Within PET-OMAD-S (machine-learned potential), cubic Laves phase Al2La in Fd-3m, no. 227 is found to have a vL (polycrystal) of 4.575 km/s, a transverse elastic wave velocity in the polycrystal of 2.525 km/s and a Debye temperature derived from elastic moduli of 301.1 K. Experimentally, it has a Debye temperature of 374 K (cubic Laves).

double perovskite InAgCs2Br6 was studied in PET-OMAD-S (machine-learned potential), where its vL (polycrystal) equals 2.860 km/s, its transverse elastic wave velocity in the polycrystal equals 1.437 km/s and its Debye temperature derived from elastic moduli equals 150.3 K.

antifluorite Li2Te was studied in DFT-LDA, where its vL (polycrystal) equals 3.931 km/s, its transverse elastic wave velocity in the polycrystal equals 2.342 km/s and its Debye temperature derived from elastic moduli equals 277.3 K.

fluorite-type PtAl2 in Fm-3m was studied in PET-OMAD-S (machine-learned potential), where its vL (polycrystal) equals 4.896 km/s, its transverse elastic wave velocity in the polycrystal equals 2.370 km/s and its Debye temperature derived from elastic moduli equals 307.9 K.

cubic BaF2 in Fm-3m, no. 225 (P = 8 GPa) was studied in PET-OMAD-S (machine-learned potential), where its vL (polycrystal) equals 4.693 km/s, its transverse elastic wave velocity in the polycrystal equals 1.845 km/s and its Debye temperature derived from elastic moduli equals 239.6 K. Experiment gives BaF2 (cubic, Fm-3m) at ambient pressure a Debye temperature of 282 K. Experiment gives BaF2 (fluorite, Fm-3m) at ambient pressure a longitudinal speed of sound of 4.35 km/s (polycrystal) and a transverse speed of sound of 2.28 km/s (polycrystal).

Within DFT-LDA, alpha-CsCl in Pm-3m is found to have a vL (polycrystal) of 3.128 km/s, a transverse elastic wave velocity in the polycrystal of 1.780 km/s and a Debye temperature derived from elastic moduli of 187.0 K. Experiment gives CsCl (Pm-3m) a longitudinal speed of sound of 2.839 km/s (CsCl structure, polycrystal, derived from elastic constants and density, VRH average), a transverse speed of sound of 1.594 km/s (CsCl type, 286 K, Hill average from single-crystal constants, ultrasonic pulse) and a Debye temperature of 159 K (from elastic constants).

Within PET-OMAD-S (machine-learned potential), antiperovskite Lu3InN in Pm-3m is found to have a vL (polycrystal) of 4.093 km/s, a transverse elastic wave velocity in the polycrystal of 2.434 km/s and a Debye temperature derived from elastic moduli of 296.1 K.

beta-PbF2 was studied in PET-OMAD-S (machine-learned potential), where its vL (polycrystal) equals 3.425 km/s, its transverse elastic wave velocity in the polycrystal equals 1.551 km/s and its Debye temperature derived from elastic moduli equals 202.1 K. When PbF2 (Fm-3m) is measured, the longitudinal speed of sound is 3.431 km/s (fluorite, 300 K, Hill average of single-crystal elastic constants, ultrasonic pulse), the transverse speed of sound is 1.7 km/s (fluorite, single crystal, 298 K, Hill average of single-crystal constants, resonance) and the Debye temperature is 218 K (β).

Within DFT (PBEsol), PbMg3Se4 in Pm-3m, no. 221 is found to have a vL (polycrystal) of 4.482 km/s, a transverse elastic wave velocity in the polycrystal of 2.592 km/s and a Debye temperature derived from elastic moduli of 301.9 K.

rock-salt YS in Fm-3m (at 0.5 GPa) was studied in PET-OMAD-S (machine-learned potential), where its vL (polycrystal) equals 5.564 km/s, its transverse elastic wave velocity in the polycrystal equals 2.884 km/s and its Debye temperature derived from elastic moduli equals 352.8 K. As measured, YS (Fm-3m) at ambient pressure has a longitudinal speed of sound of 5.794 km/s (single crystal, isotropic average of ultrasonic single-crystal elastic constants) and a transverse speed of sound of 3.181 km/s (single crystal, isotropic average of ultrasonic single-crystal elastic constants). As measured, YS (NaCl structure, Fm-3m) at ambient pressure has a Debye temperature of 387 K (from elastic constants).

Within PET-OMAD-S (machine-learned potential), B20 AlPt in P213, no. 198 is found to have a vL (polycrystal) of 4.662 km/s, a transverse elastic wave velocity in the polycrystal of 2.357 km/s and a Debye temperature derived from elastic moduli of 323.3 K.

c-BP (P = 10 GPa) was studied in PET-OMAD-S (machine-learned potential), where its vL (polycrystal) equals 11.03 km/s, its transverse elastic wave velocity in the polycrystal equals 6.678 km/s and its Debye temperature derived from elastic moduli equals 990.9 K. Experimentally, BP (F-43m) at ambient pressure has a Debye temperature of 950 K (calorimetric, T→0 limit from published cryogenic heat capacities).